Within rev-vdW-DF2, a nanosheet of W2S3Se in P21/m (1 layer) (remark: doubtful) is found to have an IP of 5.94 eV.
The (11-20) surface plane of cobalt molybdenum silicide (Co2MoSi3) in R3m (7.6 Å film) was studied in DFT-r2SCAN, where its calculated energy gap equals 0.00 eV.
CsK2At3 in P-3m1 was studied in PET-MAD-S 1.6+D3(BJ) (machine-learned potential), where its ΔEf equals -1.57 eV/atom.
Within DFT-PBEsol, neutral P_{B} (site 3 of 5) in B5N3P2 in R3m (40-atom cell, from the pure elements) is found to have a ΔEf of 5.02 eV.
barium lanthanum yttrium oxide (Ba3LaY3O9) in R3 was studied in SevenNet-l3i5 (machine-learned potential), where its V/N equals 18.3 A^3/atom.
Zr_{Hf} (15-fold site) in hafnium titanium palladium arsenide (Hf2TiPd4As4) in P1 (1 in 6) was studied in DFT-HSE06, where its calculated HOMO-LUMO gap equals 0.000 eV.
Neutral V_{Cr} in francium potassium chromium oxide (FrK2CrO4) in I-42m (32-atom cell, from the pure elements) was studied in DFT-HSE06 (remark: doubtful: it includes the strain energy of another functional's geometry), where its ΔEf equals 12.61 eV.
Within r2SCAN+rVV10, the (11-20) surface of CoCu5Al in R3m (3.8 Å film) (remark: doubtful: it includes the strain energy of another functional's geometry) is found to have a surface energy per unit area of 1.99 J/m².
Al_{Si} (next to 3 Ge, 2 Si and 5 W) in W4Ge3Si5 in Amm2 (20% Al) was studied in DFT-r2SCAN, where its unit-cell edge length a equals 9.213 angstrom, its unit-cell edge length b equals 4.607 angstrom, its lattice parameter c equals 8.035 angstrom, its average nearest-neighbor distance at the 10-coordinate dopant site equals 2.671 angstrom and its per-atom volume change ΔV/V0 equals 1.208 %.
In_{Si} in La3CuSiS7 in P63 (1 in 4) was studied in vdW-DF-cx (remark: doubtful: it includes the strain energy of another functional's geometry), where its substitutional energy equals 1.84 eV.
The (110) surface plane of Y-Ru-Ni compound Y2RuNi in Fm-3m (4.7 Å film) was studied in DFT-r2SCAN, where its avg. NN distance rNN equals 2.670 angstrom, its height difference between the highest and lowest nuclei in the film equals 2.642 angstrom and its minimum interatomic distance equals 2.667 angstrom.
A neutral Ca-on-Al antisite in CaAlF6 in Fm-3m (32-atom cell, from the pure elements) was studied in DFT-PBEsol, where its ΔEf equals 6.61 eV.
Experiment gives MgGeN2 (Pna21) a band gap of 4.28 eV (film, optical transmittance). In_{Ge} in orthorhombic magnesium germanium nitride in Pna21 (1 in 8) was studied in DFT-HSE06, where its calculated largest spacing between adjacent energy levels near the Fermi level equals 2.912 eV, its calculated HOMO-LUMO gap equals 0.630 eV, its net spin magnetic moment per cell equals 1 μ_B and its largest local spin magnetic moment μ_spin equals 0.439 μ_B.
Within DFT-PBEsol, Mn_{Al} (next to 6 Al and 6 Ti) in Ti-Al compound TiAl2 in I41/amd (12.5% Mn) is found to have a DOS within ~0.4 eV of EF of 0.616 states/eV per atom, a spin polarisation of the electronic states near the Fermi level of -5.80 %, a net spin magnetic moment per cell of 1.826 μ_B and a largest local spin magnetic moment μ_spin of 2.233 μ_B.
As_{N} (site 6 of 7) in indium gallium nitride (In4Ga3N7) in Cm (1 in 21) was studied in DFT (LDA) (remark: doubtful: it includes the strain energy of another functional's geometry), where its substitutional energy equals 2.27 eV.
Neutral V_{Mn} (site 1 of 3) in manganese cobalt germanide (Mn5Co6Ge) in Immm (24-atom cell, from the pure elements) was studied in DFT-r2SCAN, where its ΔEf equals 3.11 eV.
Within DFT-PBEsol, a slab model of the (110) surface of Sc-Hf-Cu compound Sc2HfCu (about 9 Å thick (on the ordered crystal's own axes), with Mn for the outermost Cu) is found to have an avg. NN distance rNN of 2.766 angstrom, a thickness d from the bottommost to the topmost atom of 6.693 angstrom and a distance from a substituted site to the nearest host atom in the film of 2.764 angstrom.
The (110) surface plane of W-Co-Al compound WCo5Al4 in P4/mmm (3.9 Å film) was studied in DFT-PBEsol, where its calculated energy gap equals 0.00 eV.
The (101) surface plane of Sc-Co-Ag compound Sc5CoAg4 in P4/mmm (9.6 Å film) was studied in DFT-HSE06, where its net magnetic moment μ equals 0.01 μB/atom.
Within DFT-PBEsol, Pt substituting for Ir (site 2 of 2) in WFeIr6 in P4/mmm (1 in 24) is found to have a DOS within ~0.4 eV of EF of 0.699 states/eV per atom, a net spin magnetic moment per cell of 0.000 μ_B and a largest local spin magnetic moment μ_spin of 2.973 μ_B.
Within r2SCAN+D3(BJ), a neutral Te-on-S antisite (site 2 of 2) in Mo3S3SeTe2 in Cm (36-atom cell) is found to have a mean radial shift ⟨Δr⟩ of the defect's first neighbours (negative if inward) of 0.034 angstrom and a greatest distance moved by any host atom of 0.098 angstrom.
Within MEAM (force field), the Co-Ni-Al compound Co2Ni4Al9 in R3 is found to have a K0 of 118 GPa.
Within DFT-PBEsol, In_{Mg} in Ba-Mg-Ga compound BaMgGa in P4/nmm (1 in 8) is found to have a DOS within ~0.4 eV of EF of 0.681 states/eV per atom.
scandium zinc selenide (Sc6ZnSe5) in C2/m was studied in vdW-DF2, where its DOS within ~0.4 eV of EF equals 0.479 states/eV per atom.
Within DFT-r2SCAN, neutral Ga_{Ge} in lanthanum gallium germanide (La3Ga3Ge) in Imm2 (35-atom cell, from the pure elements) is found to have a ΔEf of 0.32 eV.
A neutral As-on-Bi antisite in Bi2AsSe in R-3m (28-atom cell, from the pure elements) was studied in DFT-PBEsol, where its ΔEf equals 0.49 eV.
Within DFT-r2SCAN, CaLaCuSe2Te in Cmcm is found to have a unit-cell edge length a of 4.166 angstrom, a unit-cell edge length b of 13.66 angstrom and a lattice parameter c of 11.77 angstrom.
Measurements on Ca2B2SiO7 (P-421m) find a volume of 10.19 Å³/atom (diffraction). Ca2B2SiO7 in P-421m was studied in r2SCAN+D4, where its V/N equals 10.0 A^3/atom.
Within DFT-r2SCAN, S_{As} in Ca4NAsTe in Cmcm (1 in 4) is found to have a unit-cell edge length a of 6.676 angstrom, a unit-cell edge length b of 15.37 angstrom, a lattice parameter c of 6.679 angstrom, an average nearest-neighbor distance at the 9-coordinate dopant site of 3.302 angstrom and a per-atom volume change ΔV/V0 of -0.640 %.
Within r2SCAN+rVV10, Bi_{Te} in Sc2Se2Te in Immm (1 in 9) is found to have a substitutional energy of 2.07 eV.
ScRu2P2 in I4/mmm was studied in r2SCAN+SOC, where its ΔEf equals -1.05 eV/atom.
Within PET-OMat-S (machine-learned potential), neutral Zn_{Cd} (site 2 of 4) in magnesium cadmium zinc oxide (MgCd4Zn3O8) in P3m1 (48-atom cell, from the pure elements) is found to have a ΔEf of -0.98 eV.